DFT results

With GGA-PBEsol, we obtain for W2Nb3 (space group Fmmm, #69) a mass density of 12.90 g/cm3, a nearest-neighbor distance averaged over all atoms of 2.741 Å, a lattice constant a of 3.204 Å, a unit-cell parameter b of 4.529 Å, a lattice parameter c of 22.95 Å and an avg. NN distance at the Nb site (8 neighbors) of 2.808 Å. Calculations on HgAs2O6 (space group P-31m, #162) with GGA-PBE yield a mass density of 6.814 g/cm3, a nearest-neighbor distance averaged over all atoms of 1.930 Å, a lattice constant a of 4.956 Å, a lattice parameter c of 5.114 Å and an avg. NN distance at the Hg site (6 neighbors) of 2.414 Å. Experimentally, HgAs2O6 (P-31m) has a = 4.84, c = 4.98 Å (PbSb2O6 type). Calculations on SiZr3O8 (space group Pmm2, #25) with LDA yield a mass density of 5.742 g/cm3, a nearest-neighbor distance averaged over all atoms of 1.917 Å, a lattice constant a of 3.558 Å, a unit-cell parameter b of 6.683 Å, a lattice parameter c of 5.226 Å and an avg. NN distance at the Si site (8 neighbors) of 2.076 Å. Calculations on chalcopyrite ZnSnP2 with GGA-PBEsol yield a mass density of 4.579 g/cm3, a nearest-neighbor distance averaged over all atoms of 2.401 Å, a lattice constant a of 5.624 Å, a lattice parameter c of 11.29 Å and an avg. NN distance at the Sn site (4 neighbors) of 2.518 Å. Experiment gives it a density of 4.527 g/cm³ (chalcopyrite, X-ray) and a = 5.65, c = 11.3 Å. Calculations on CdSnHg2Te4 (space group Pmmm, #47) with r²SCAN yield a mass density of 8.153 g/cm3, a nearest-neighbor distance averaged over all atoms of 3.060 Å, a lattice constant a of 4.364 Å, a unit-cell parameter b of 6.146 Å, a lattice parameter c of 8.677 Å and an avg. NN distance at the Te site (6 neighbors) of 3.076 Å. With GGA-PBEsol, we obtain for CrIn2O4 (space group Fd-3m, #227) (remark: not the ground state) a mass density of 6.331 g/cm3, a nearest-neighbor distance averaged over all atoms of 2.074 Å, a lattice constant a of 8.985 Å and an avg. NN distance at the Cr site (4 neighbors) of 2.023 Å. Calculations on antiperovskite Sc3AlC with GGA-PBEsol yield a mass density of 3.229 g/cm3, a nearest-neighbor distance averaged over all atoms of 2.421 Å, a lattice constant a of 4.471 Å and an avg. NN distance at the Sc site (2 neighbors) of 2.236 Å. In experiments on Sc3AlC (Pm-3m), a = 4.48 Å (powder). Calculations on hexagonal Lu2O3 with GGA-PBE yield a mass density of 10.07 g/cm3, a nearest-neighbor distance averaged over all atoms of 2.242 Å, a lattice constant a of 3.603 Å, a lattice parameter c of 5.834 Å and a minimum distance from Lu to any other atom of 2.168 Å. As measured, Lu2O3 (Ia-3) has a density of 9.42 g/cm³ (theoretical density).